Calculated properties

Within rev-vdW-DF2, S2 Se2 Sn1 W1 (P2/m) is found to have a mean atomic volume of 22.5 A^3/atom.

Experiment gives unstrained WSe2 (P63/mmc) a highest zone-centre phonon of 310 cm⁻¹ (resonant Raman scattering). Within PBE+D3(BJ), 2H-WSe2 (+4.5% [1-100]/[0001] shear strain) (remark: without LO-TO splitting) is found to have a highest phonon wavenumber at q = 0 (without LO–TO splitting) of 306 1/cm.